Simulation summary

NbK$_{3}$SeTe$_{3}$ (R3m); r2SCAN; volume 38.0 Å3/atom
NbGaO$_{4}$ (C2/m), biaxially strained by +1.5% in the (001) plane; PET-MAD-S 1.6 (machine-learned potential); volume 12.7 Å3/atom; vs lab value: unstrained NbGaO4 (C2): volume 12.59 Å³/atom (diffraction)
FeYC (P4/nmm); r2SCAN; volume 14.7 Å3/atom
YLaO$_{3}$ (P2$_{1}$/m); PBEsol; volume 14.6 Å3/atom